DFT results

Q: What does HSE12+SOC give for a slab model of the (11-20) surface of MgZnIn (thickness ≈ 9 Å, Al substituted for the outermost In)?
A: The calculated E_g is 0.0 eV.

Q: What does MVS give for ScRhCoIn [F-43m]?
A: The calculated E_g is 0.0 eV.

Task: estimate the HSE06 hybrid DFT result for TaMoO4 [I41md].
Answer: calculated E_g 0.0 eV

Task: estimate the GGA-PBEsol result for the (010) surface of Mn4GaAl5 [C2/m] (7.9 Å film).
Answer: calculated E_g 0.0 eV

Q: What does HSE06 hybrid DFT give for V6FeIr [Pm-3]?
A: The calculated E_g is 0.0 eV.

Task: estimate the r2SCAN+rVV10 result for BaNiRuGe2 [I-4m2].
Answer: calculated E_g 0.0 eV

Task: estimate the HSE06+D3 result for a free-standing 2D crystal of HgBr2 (mercuric bromide) [P-3m1] (1 monolayer).
Answer: calculated E_g 3.2 eV
Measurements on bulk HgBr2 (Cmc21) find a band gap of 3.3 eV.

Task: estimate the HSE06 hybrid DFT result for NaCl-type mercury telluride.
Answer: calculated E_g 0.0 eV
In experiments on HgTe (phase not stated), the band gap is 0.0 eV (zero-gap material).